Computed values

r²SCAN+rVV10 predicts that the 121Sb Mössbauer spectrum of PtLa3Sb (Pnma, #62) has a Sb isomer shift relative to InSb of 1.23 mm/s, an e²qQ for Sb of -1.99 mm/s, an EFG V_zz (Sb) of 4.53 ×10²¹ V/m² and a η_Q(Sb) of 0.40.

Experimentally, TaInSr2O6 (P21/c) has a band gap of 3.84 eV (powder, diffuse reflectance). hybrid DFT (HSE06) gives TaInSr2O6 (I4/m, #87) a calculated bandgap energy of 5.9 eV.

DFT (r2SCAN) gives GaCuTi2 (P4/mmm, #123) a (ρλ)_max (worst transport axis) of 17.6 ×10⁻¹⁶ Ω m² and a transport spin polarisation of 1 %.

r²SCAN + SOC gives Nb2Te6I (P21/c, #14) a spin splitting of the valence band of 0.00 meV, a spin-splitting parameter α of the valence band of 0.00 eV Å, a SOC-induced conduction-band spin splitting of 0.00 meV and a spin-splitting strength α in the conduction band of 0.00 eV Å.

DFT (r2SCAN) gives MgTi5Ga3 (P63/mcm) a shortest Ti–Ga bond length of 2.57 angstrom, a shortest Mg–Mg distance of 2.74 angstrom and a shortest Ti–Ti distance of 2.74 angstrom.

DFT (r2SCAN) predicts that Sn3GaAg (C2/m, #12) has a shortest Ag–Ga bond length of 2.67 angstrom, a shortest Ag–Sn bond length of 2.87 angstrom and a shortest Ga–Sn bond length of 2.88 angstrom.

DFT (r2SCAN) gives ZnLa2Ca (P4mm, #99) a shortest Ca–Zn bond length of 3.18 angstrom, a shortest La–Zn bond length of 3.22 angstrom and a shortest La–La distance of 3.71 angstrom.

DFT (r2SCAN) gives Sr2AgSn (Fm-3m) a calculated band gap including spin-orbit coupling of 0.00 eV.

DFT (r2SCAN) gives Na2Ge3P3 (C2/m, #12) an effective hole mass parallel to a of 0.25 m0, an effective hole mass parallel to b of 1.8 m0 and an out-of-plane hole effective mass (⊥ ab) of 10 m0.

DFT (r2SCAN) gives Pt9Sc2Ge (P4/mmm, #123) a ΔH_f of -0.8 eV atom⁻¹.

DFT (r2SCAN) predicts that Ga5Sr6 (Immm, #71) has a bulk modulus B_0 of 27 GPa.

DFT (r2SCAN) predicts that InZn16Y2 (R3m, #160) has an EFG V_zz (In) of -10.6 ×10²¹ V/m², a η_Q(In) of 0.00, an absolute value of eQV_zz/h at the indium nucleus of 198 MHz and a max. NQR freq. (In) of 32.9 MHz.

DFT (r2SCAN) predicts that In5Pd3Ca (Cmcm, #63) has an Im ε_inter at ħω = 3 eV of 9.4 and an Im ε_inter at ħω = 5 eV of 4.7.

DFT (r2SCAN) predicts that LaNaTe2O6 (C2/c, #15) has a shortest Te–O bond length of 1.88 angstrom, a shortest Na–O bond length of 2.26 angstrom and a shortest La–O bond length of 2.46 angstrom.

r²SCAN+rVV10 gives AgCuF5 (Cmcm) a calculated bandgap energy of 0.0 eV.

r²SCAN shifted to the HSE06 gap predicts that Th4Cm3O14 (C2/m) has a calculated excess of the optical onset over the energy gap of 0.12 eV, a direct absorption onset at α = 10 μm⁻¹ of 2.83 eV, an α_dir(589 nm) of 7.0 per μm and an ideal PCE at 0.5 μm absorber thickness (direct transitions only) of 29.1 %.

r²SCAN+rVV10 gives C17H13F3O2S (P-1) an average Bader volume of C of 10.2 Å^3, an average Bader volume of H of 6.3 Å^3, an average Bader volume of O of 17.8 Å^3, an average Bader volume of S of 24.1 Å^3 and an average Bader volume of F of 15.4 Å^3.

DFT (r2SCAN) predicts that Sc6SiSe2S3 (C2/m) has a reflectance at a wavelength of 450 nm of 30 %, a reflectance at a wavelength of 550 nm of 30 %, a reflectance at a wavelength of 633 nm of 24 % and a reflectance at a wavelength of 650 nm of 23 %.

r²SCAN+rVV10 predicts that ReRbCsS4 (P21/m, #11) has a shortest Re–S bond length of 2.17 angstrom, a shortest Rb–S bond length of 3.28 angstrom and a shortest Cs–S bond length of 3.52 angstrom.

r²SCAN+U+rVV10 predicts that SnMnTl2I6 (R3, #146) has an E(VB) − E(VB−1) in the spin channel of the valence-band maximum of 0.08 eV.

r²SCAN shifted to the HSE06 gap predicts that NaCaCuF6 (P-31c) has a direct absorption onset at α = 1 μm⁻¹ of 4.31 eV, a calculated excess of the optical onset over the energy gap of 0.13 eV, a direct absorption onset at α = 10 μm⁻¹ of 4.37 eV, an α_dir(589 nm) of 0.00 per μm and an ideal PCE at 0.5 μm absorber thickness (direct transitions only) of 0.0 %.

DFT (r2SCAN) predicts that Sn3Pt2Y3 (Cmcm, #63) (remark: metallic, and in good metals electrons carry most of the heat) has a K/G of 2.03, a speed of sound (longitudinal) of 4.28 km s⁻¹, a speed of sound (transverse waves) of 2.34 km s⁻¹, a mean sound velocity v_m of 2.60 km s⁻¹, a Θ_D of 271 K and a κ_ph,min of 0.61 W m-1 K-1.

DFT (r2SCAN) predicts that TiCr2S4 (Cm, #8) has an effective hole mass parallel to b of 0.50 m0, a hole effective mass m_h* at 22° to the [10−1] axis of 1.1 m0 and a hole effective mass m_h* at 21° to the [101] axis of 2.2 m0.

r²SCAN+rVV10 gives Ca6Sn2NSe (Fm-3m) a volume-normalised absorption cross-section of a small spherical particle in water over 400–700 nm of 9.1 μm²/μm³ and a volume-normalised absorption cross-section of a small spherical particle in water over 700–1350 nm of 5.1 μm²/μm³.